Computed values

Task: estimate the PET-MAD-S 1.6 (machine-learned potential) result for Mg$_{5}$VRh$_{6}$ (Cmmm, #65).
Answer: shear modulus (Hill average) 75.45 GPa, Young's modulus (Hill average) 189.5 GPa, Poisson's ratio (Hill average) 0.256, longitudinal speed of sound in a polycrystal 5.505 km/s, transverse speed of sound in a polycrystal 3.155 km/s and elastic Debye temperature 428.7 K

Q: What does DFT-r2SCAN give for Bi$_{2}$AsS$_{2}$ (C2/m, #12)?
A: The formation energy is -0.29 eV per atom.

Task: estimate the DFT-HSE06 result for a neutral Ga-on-B antisite (site 1 of 2) in GaBAs2 (Fmm2) (32-atom cell, from the pure elements) (remark: doubtful: it includes the strain energy of another functional's geometry).
Answer: formation energy -0.66 eV

Task: estimate the TASK result for PdTl$_{2}$Br$_{6}$ (Fm-3m, #225).
Answer: calculated band gap 1.08 eV

Task: estimate the DFT-r2SCAN result for the (111) face-centered cubic Pd surface (8.9 Å slab).
Answer: work function 5.29 eV
Experiment gives it a work function of 5.44 eV ((111) face).

Q: What does DFT-r2SCAN give for Fe at the Co position in HfTiMoCo (F-43m, #216) (on 1 of 8 sublattice sites) (remark: doubtful: the cells may be in different spin or electronic states, so their differences needn't come from the stated change)?
A: The density of states within about 0.4 eV of the Fermi level is 0.778 states/eV per atom.

Q: What does r2SCAN+D3(BJ) give for the (10-10) Pd$_{5}$Zn surface (P-62m, #189) (8.2 Å slab)?
A: The surface energy is 2.25 J/m².

Task: estimate the HSEsol result for a neutral Ga-on-Ag antisite in Au5AgGa (P4/mmm) (28-atom cell).
Answer: density of states within about 0.4 eV of the Fermi level 0.259 states/eV per atom

Q: What does r2SCAN+SOC give for Cu5Sn (Cmmm)?
A: The density of states within about 0.2 eV of the Fermi level is 0.279 states/eV per atom.

Task: estimate the HSEsol result for the (11-20) CdInSbSe surface (R3m, #160) (9.0 Å slab).
Answer: calculated smallest direct gap 1.673 eV

Q: What does N12 give for Pd$_{2}$Co$_{3}$NiSn$_{8}$ (P1, #1) (remark: doubtful: it includes the strain energy of another functional's geometry)?
A: The energy of mixing from PdNi2Sn4 and PdCo2Sn4 in the C2/m structure is -1.213 meV/atom.

Task: estimate the DFT-HSE06 result for BeCdHgS3 (P3m1).
Answer: calculated widest gap near the Fermi level 1.836 eV and calculated gap between filled and empty levels 1.836 eV